1. Ba3V4O13 (space group C2/c): GGA-PBEsol (remark: of the electrons alone, at long wavelengths) real part of the refractive index 1.89, refractive index anisotropy (Δn) 0.0596
2. α-Bi2Te3: HSE06+D3 (remark: of the electrons alone, at long wavelengths) real part of the refractive index 5.54, refractive index anisotropy (Δn) 0.689; vs experiment: refractive index = 9.2 (single crystal, at 11000 nm, 118 K, infrared)
3. cubic Sc2O3 (space group Ia-3): revPBE (remark: of the electrons alone, at long wavelengths) real part of the refractive index 2.14, refractive index anisotropy (Δn) 0.000; vs experiment: refractive index = 1.9943 (cubic, at 589 nm)
4. rock salt PbSe (space group Fm-3m), based on the r²SCAN-rVV10 crystal structure: HSE (remark: on the structure from r²SCAN+rVV10, of the electrons alone, at long wavelengths) real part of the refractive index 4.07, refractive index anisotropy (Δn) 0.000; vs experiment: refractive index = 4.59 (298 K, wavelengths above 3 um)
5. β-Ag2MoO4: PBE+U (remark: of the electrons alone, at long wavelengths) real part of the refractive index 2.25, refractive index anisotropy (Δn) 0.000
6. BiMg2VO6 (space group Pnma): B3LYP (remark: of the electrons alone, at long wavelengths) real part of the refractive index 1.88, refractive index anisotropy (Δn) 0.153
7. cubic BaF2 (space group Fm-3m), based on the r²SCAN-rVV10 crystal structure: r²SCAN (remark: of the electrons alone, at long wavelengths) real part of the refractive index 1.51, refractive index anisotropy (Δn) 0.000; vs experiment: refractive index = 1.46 (infrared optical material)
8. BaGd2CuO5 (space group Pnma): revPBE+D3 (remark: of the electrons alone, at long wavelengths) real part of the refractive index 2.59, refractive index anisotropy (Δn) 0.481
9. BaNd2Ti3O10 (space group P21/m): r2SCAN0 (remark: it relaxed far from the starting structure; of the electrons alone, at long wavelengths) real part of the refractive index 2.07, refractive index anisotropy (Δn) 0.0449
10. rock salt CaSe: r²SCAN (remark: of the electrons alone, at long wavelengths) real part of the refractive index 2.25, refractive index anisotropy (Δn) 0.000; vs experiment: refractive index = 2.274 (B1, at 589 nm)
11. BaTi4O9 (space group Pmmn): HSEsol (remark: of the electrons alone, at long wavelengths) real part of the refractive index 2.18, refractive index anisotropy (Δn) 0.0616; vs experiment: refractive index = 2.44 (orthorhombic, at 589 nm, greatest principal value)
12. chalcopyrite-type ZnSiP2: B3LYP (remark: of the electrons alone, at long wavelengths) real part of the refractive index 2.96, refractive index anisotropy (Δn) 0.00555; vs experiment: refractive index = 3.31 (at 600 nm, in the basal plane, 300 K), size of the birefringence = 0.0065 (at 2066 nm, 77 K)
13. w-AlN, at the r2SCAN+D4 geometry: r²SCAN (remark: of the electrons alone, at long wavelengths) real part of the refractive index 2.05, refractive index anisotropy (Δn) 0.0469; vs experiment: refractive index = 2.1 (wurtzite, at 555 nm, 300 K)
14. calcite-type FeCO3: B3LYP (remark: of the electrons alone, at long wavelengths) real part of the refractive index 1.80, refractive index anisotropy (Δn) 0.223; vs experiment: refractive index = 1.789 (calcite type, geometric mean of ordinary (twice) and extraordinary indices), size of the birefringence = 0.242 (siderite, at 589 nm)
15. Ba2TiGe2O8 (space group Cmm2): PBE+D3 (remark: of the electrons alone, at long wavelengths) real part of the refractive index 1.87, refractive index anisotropy (Δn) 0.0442
16. rock-salt CaS (space group Fm-3m): DFT-LDA (remark: of the electrons alone, at long wavelengths) real part of the refractive index 2.32, refractive index anisotropy (Δn) 0.000
17. B4C (space group Cm), r2SCAN-optimized structure: r2SCAN with independent particles and HSE06's gap, at long wavelengths real part of the refractive index 2.58, refractive index anisotropy (Δn) 0.0512; vs experiment: B4C (R-3m): refractive index = 3.19 (at 18500 nm)
18. CaCuP2O7 (space group P21/c): BLYP (remark: of the electrons alone, at long wavelengths) real part of the refractive index 1.88, refractive index anisotropy (Δn) 0.207
19. InI (space group Cmcm), based on the r²SCAN-rVV10 crystal structure: r2SCAN+rVV10 with independent particles and HSE06's gap (remark: at long wavelengths) real part of the refractive index 2.99, refractive index anisotropy (Δn) 0.239
20. BaTm2ZnO5 (space group Pnma): B3LYP (remark: of the electrons alone, at long wavelengths) real part of the refractive index 1.98, refractive index anisotropy (Δn) 0.0141
21. periclase (MgO), r2SCAN-optimized structure: r2SCAN with independent particles and G0W0's gap, at 589 nm real part of the refractive index 1.64, refractive index anisotropy (Δn) 0.000; vs experiment: refractive index = 1.74 (mean index)
22. cristobalite-type BPO4, r2SCAN-optimized structure: r2SCAN with independent particles and G0W0's gap, at long wavelengths real part of the refractive index 1.53, refractive index anisotropy (Δn) 0.0114; vs experiment: refractive index = 1.597 (high-cristobalite type, at 589 nm, mean index), size of the birefringence = 0.0056 (at 589 nm)
23. rhombohedral KIO3: r2SCAN0 (remark: of the electrons alone, at long wavelengths) real part of the refractive index 1.74, refractive index anisotropy (Δn) 0.127; vs experiment: KIO3 (P1): refractive index = 1.6967 (single crystal, at 589.3 nm, least principal value)
24. diamond cubic Si: HSEsol (remark: of the electrons alone, at long wavelengths) real part of the refractive index 3.36, refractive index anisotropy (Δn) 0.000; vs experiment: refractive index = 3.42 (infrared)